Formula & Symmetry & Case & Theory & Remark & Calculated band gap [eV] & experiment \\
\hline
Co4CuAgAl2 & Cmmm & - & LDA & - & 0.00 & - \\
half-Heusler LuPtBi & - & - & SCAN & - & 0.00 & - \\
SnHfSi2O8 & Cmmm & - & HSEsol & - & 4.65 & - \\
Ta2VC2 & R-3m & - & MS1 & - & 0.00 & - \\
yttrium monosilicide (YSi) & Cmcm & cell parameters taken from LuSi & HSE06 & - & 0.00 & unstrained YSi (Cmcm): band gap = 0 eV (metallic, no gap) \\
Ba3La4O9 & R-3 & - & DD-r²SCANH & - & 5.27 & - \\
NaY2AgSe4 & P2/m & at 2 gigapascals & WC & - & 1.43 & - \\
Cd2SeS & P-4m2 & superlattice with 2/2 periodicity & PBE0 & - & 2.31 & - \\
Al5N2P2As & R3m & uniaxially strained by -3% along [1-100] & HSE06 & - & 0.00 & - \\
Mo4S7Te & R3m & - & HISS & doubtful: the run may have ended in a false, metastable or unconverged electronic or spin state & 0.00 & - \\
In2AlN3 & P3m1 & - & B1WC & - & 1.42 & - \\
Hf2GeTiO8 & Cmm2 & cell parameters taken from Hf2ZrTiO8 & DD-RSH-CAM & - & 4.76 & - \\
BiScS3 & P21/m & on the lattice of BiInS3 & r²SCAN0 & - & 3.10 & - \\
PbGeO4 & I41md & - & PBE0 & - & 2.12 & - \\
Ca2O2Cl3 & C2/m & uniaxially strained by -3% along [100], zero transverse strain & r²SCAN & - & 0.00 & - \\
Fr2AsOCl4F & I4mm & uniaxially strained by -0.8% along [001] & HSE06 & - & 3.56 & - \\
Zr3S2Se4 & P-3m1 & +1% biaxial strain in the (0001) plane & GFN1-xTB (tight binding) & doubtful: it relaxed to a cell whose proportions differ from the given one's by over 8% & 0.06 & - \\
zinc-blende mercuric telluride & - & at 6 gigapascals & HSE06 & - & 0.29 & HgTe (zincblende, F-43m) at ambient pressure: band gap = 0.0 eV (298 K, zero-gap, direct) \\
chalcopyrite AIS & I-42d & - & HSE06 & - & 1.52 & band gap = 1.87 eV (tetragonal chalcopyrite) \\
InGa2AlO6 & R-3 & - & r²SCAN+D3(BJ)-ATM & - & 3.39 & - \\
V6IrAl & Pm-3 & - & r²SCAN+SOC & - & 0.00 & - \\
K2NaBi & P63/mmc & -1% biaxial strain in the (0001) plane & r²SCAN+D3(BJ)-ATM & - & 0.44 & - \\
Zr3MoIr2 & Cmmm & cell parameters taken from Ti3MoIr2 & GGA-PBEsol & - & 0.00 & - \\
LiLa2AuO2S2 & P-4m2 & - & HSE06 & - & 2.44 & - \\
sodium tetraselenophosphate (Na3PSe4) & Pmn21 & - & HSEsol & - & 2.87 & - \\
SrFeCoP2 & I-4m2 & - & HSE06 & - & 0.00 & - \\
barium disulfide (BaS2) & Immm & - & PBEsol+D3(BJ) & - & 0.66 & BaS2 (C2/c): band gap = 2.72 eV (nanostructure, diffuse reflectance) \\
Al3NAs2 & I-4m2 & - & GW (G₀W₀@r²SCAN) & - & 1.17 & - \\
Rb2ThAu2Te4 & C2/m & cell parameters taken from K2ThAu2Te4 & GGA-PBEsol & doubtful & 0.69 & - \\
LaPtBi2 & P4/nmm & - & TASK & - & 0.00 & - \\
Hf2AlSi2 & Immm & +1.6% biaxial strain parallel to (010) & r²SCAN & - & 0.00 & - \\
ZrIr2As2 & I4/mmm & - & LDA & - & 0.00 & - \\